Computed values

P2Te3 (Pnma), (010) surface, 5.8 Å film / LDA / calculated minimum direct band gap: 0.461 eV
Co3ZnBr8, 2D sheet / PBEsol (remark: doubtful: the cell and its end members may not have kept one structure) / mixing energy relative to isostructural CoBr2 and ZnBr2 sheets: 4.700 meV/atom
Ag2CuIn (I-4m2) / PBEsol / calculated band-gap energy: 0.0 eV
monoclinic BiSb3Se2S4 (Cm) / PBE+D4 / cell volume per atom: 25 Å³/atom
(010)-oriented monoclinic HgP4 surface (P21/c), slab thickness = 10.4 Å / r2SCAN+rVV10 / CBM depth below vacuum: 4.4 eV
GaAl2In3Se6, 2D sheet / HSE06@PBE (remark: doubtful) / ionization energy: 6.4 eV
rock-salt caesium fluoride / r²SCAN / cell volume per atom: 27 Å³/atom; vs expt.: volume = 27.11 Å³/atom (diffraction)
Ni2In3 (P-3m1), (0001) surface, 16.1 Å film / r2SCAN+SOC (remark: doubtful: it includes the strain energy of another functional's geometry) / γ_surf: 1.2 J/m^2
(100)-oriented orthorhombic WVN2 surface (Imm2), slab thickness = 4.2 Å / PBE / electron work function: 4.1 eV
monoclinic ordered Hf0.5Zr0.25Ti0.25O2 (Pm), neutral interstitial Zr, 24-atom cell, chemical potentials of the pure elements / PBEsol / E_form: 2.6 eV
monoclinic arsenic(III) selenide (As2Se3) (C2/m), 2D sheet, 1L nanosheet / revTPSS / calculated minimum direct band gap: 0.936 eV; vs expt.: bulk As2Se3 (phase not stated): smallest direct gap = 2.0 eV (single crystal, 300 K, optical absorption)
monoclinic ordered In0.5Ga0.5Se (C2/m), 2D sheet, 2-layer / PBE+D3(BJ) / ⟨d_NN⟩: 2.577 Å / vertical distance between the top and bottom atoms: 8.241 Å / mean interlayer distance: 4.839 Å
tetragonal InTe (I4/mcm), (100) surface, 4.3 Å film / HSEsol / calculated band-gap energy: 1.1 eV; vs expt.: bulk InTe (tetragonal TlSe-type, I4/mcm): band gap = 0.4 eV (77 K, scanning tunnelling spectroscopy)
(100)-oriented orthorhombic ordered Si0.5Ge0.5 surface (Pmma), 5.9-Å-thick slab passivated with hydrogen / PBE / calculated band-gap energy: 1.6 eV; vs expt.: Si0.5Ge0.5 (alloy, amorphous): optical gap = 1.45 eV (film, hydrogenated a-Si,Ge:H, about 50 at.% Ge, glow discharge, Tauc plot)
perovskite KMgF3 (Pm-3m), Hg substituting for K, 1 in 7 / PBEsol / total magnetic moment per cell: 1 Bohr magnetons / highest spin magnetic moment among all atomic sites: 0.406 Bohr magnetons
(100)-oriented monoclinic Al6Co surface (C2/m), slab thickness = 8.6 Å / EAM (force field) / γ_surf: 0.7 J/m^2
Cd3STe2 (Cm) / LAK (remark: doubtful: it includes the strain energy of another functional's geometry) / formation energy from the elements: -0.7 eV per atom
SiGe3N4O2 (P1), neutral H interstitial, 30-atom cell / PBEsol / calculated widest band gap in the vicinity of the Fermi level: 2.970 eV / calculated energy of the lowest unoccupied state relative to the highest occupied state: 0.000 eV
CdO (F-43m) / PBEsol / lattice parameter a: 5.073 Å / mass density: 6.532 g/cm³ / ⟨d_NN⟩: 2.197 Å / mean bond length at the Cd site for 4-fold coordination: 2.197 Å; vs expt.: CdO (rock-salt, Fm-3m): density = 8.15 g/cm³
greenockite (cadmium(II) sulfide), (11-20) surface plane, slab thickness = 8.4 Å / PBE0@PBE / CBM depth below vacuum: 3.7 eV; vs expt.: CdS (P63mc): electron affinity = 4.5 eV
PtNiGe2 (Pmn21), (100) surface, 7.2 Å film / PET-OMat-S (machine-learned potential) / γ_surf: 1.1 J/m^2
GeBi2Te4, substitutional S impurity at the Te site (next to 3 Bi) in a sheet, 1/16 substitution / HSE06@PBE (remark: doubtful) / CBM depth below vacuum: 4.3 eV
(10-10)-oriented hexagonal gallium(III) nitride surface, slab thickness = 8.4 Å / HSE06@PBE / calculated band-gap energy: 2.6 eV; vs expt.: bulk GaN (wurtzite, P63mc): band gap = 3.42 eV (300 K)
trigonal PtTaSe4 (P-3m1), substitutional I impurity at the Se site (next to 3 Pt), 1/16 substitution / LDA (remark: doubtful: it includes the strain energy of another functional's geometry) / ΔE_sub: 0.4 eV